With DFT (PBE), we obtain for O_N in Ta₆CN₂ in P3̄1m, trigonal (1 of 6 replaced) a lattice constant a of 5.346 Å, a lattice constant c of 4.958 Å, a mean distance from the doped site to its 6 nearest neighbours of 2.207 Å and a change in volume per atom of 0.216 %. Calculations on As substituting for O (next to 5 Mg and 1 Zn) in Mg4ZnO5 in C2/m (1 in 15) with DFT (PBEsol) yield a lattice constant a of 10.10 Å, a lattice constant b of 3.117 Å, a lattice constant c of 7.541 Å, a mean distance from the doped site to its 6 nearest neighbours of 2.392 Å and a change in volume per atom of 8.472 %. Calculations on CoNiGeSi in P21/m with DFT (PBE) yield a lattice constant a of 5.296 Å, a lattice constant b of 3.249 Å, a lattice constant c of 5.916 Å, a density of 7.123 g/cm³, a mean distance to the nearest neighbour of 2.304 Å and a β of the conventional cell of 90.21 °. Calculations on Sn substituting for Al (site 1 of 2) in InAl2As3 in P3m1 (under -1% of biaxial strain in the (0001) plane ({111} on the underlying cubic axes), 1 in 8) with DFT (PBEsol) yield a lattice constant a of 4.069 Å, a lattice constant c of 10.25 Å, a mean distance from the doped site to its 4 nearest neighbours of 2.642 Å and a change in volume per atom of 1.326 %. With DFT (PBEsol), we obtain for Ga_Cu in CuCo₂S₄ in I4₁/amd, tetragonal (1 of 4 replaced) a lattice constant a of 6.636 Å, a lattice constant c of 9.380 Å, a mean distance from the doped site to its 4 nearest neighbours of 2.294 Å and a change in volume per atom of 1.766 %. As measured, WN (P-6m2) has a = 2.9 Å (hP2). With DFT (PBE), we obtain for δ-WN in P6̄m2, hexagonal a lattice constant a of 2.863 Å and a lattice constant c of 2.911 Å. Calculations on Ge substituting for B in calcite-type ScBO3 in R-3c (1 in 6) with DFT (PBE) yield a lattice constant a of 4.878 Å, a lattice constant c of 15.47 Å, a mean distance from the doped site to its 3 nearest neighbours of 1.815 Å and a change in volume per atom of 3.242 %. With r2SCAN meta-GGA, we obtain for Ti₂SiGe in C2/m, monoclinic a lattice constant a of 5.756 Å, a lattice constant b of 7.529 Å, a lattice constant c of 2.875 Å and a β of the conventional cell of 101.2 °. In the lab, LiIO3 (P63) shows a = 5.478, c = 5.17 Å (diffraction) and a density of 4.5 g/cm³ (α, hexagonal, 293 K). With DFT (PBE), we obtain for LiIO₃ in P6₃, hexagonal a lattice constant a of 5.521 Å, a lattice constant c of 5.279 Å, a density of 4.333 g/cm³, a mean distance to the nearest neighbour of 1.886 Å and a mean distance from Li to its 6 nearest neighbours of 2.142 Å. Calculations on Se substituting for Sb (next to 1 Ga and 3 In) in In2GaAsSb2 in P3m1 (1 in 12) with DFT (PBEsol) yield a lattice constant a of 4.421 Å, a lattice constant c of 21.53 Å, a mean distance from the doped site to its 4 nearest neighbours of 2.697 Å and a change in volume per atom of -0.328 %. With DFT (PBEsol), we obtain for Bi_Ge in PbSiGe₂ in P4̄m2, tetragonal (1 of 16 replaced) a lattice constant a of 4.186 Å, a lattice constant c of 6.049 Å, a mean distance from the doped site to its 4 nearest neighbours of 2.831 Å and a change in volume per atom of 2.449 %. Calculations on Au_Pt in Mo₆PtAl in Pm3̄, cubic (1 of 4 replaced) with r2SCAN meta-GGA yield a lattice constant a of 4.978 Å, a mean distance from the doped site to its 12 nearest neighbours of 2.809 Å and a change in volume per atom of 0.323 %.